{"formula": "ordered Cd0.25Zn0.75S", "sg": "No. 156", "case": "+2.4% uniaxial strain along [1-100], other dimensions held", "xc": "HSE06@PBE", "computed smallest direct gap [eV]": 2.593, "expt.": "Cd0.25Zn0.75S (alloy, P63mc): band gap = 3.2 eV (film, optical absorption)"}
{"formula": "PbF4", "sg": "I4/mmm", "case": "at 8 GPa", "xc": "HSEsol", "computed smallest direct gap [eV]": 3.841}
{"formula": "PbSO3", "sg": "P21/m", "xc": "LDA", "computed smallest direct gap [eV]": 3.398}
{"formula": "Pb7S6Se", "sg": "No. 12", "case": "+1% uniaxial strain along [001]", "xc": "mBJ", "computed smallest direct gap [eV]": 1.153}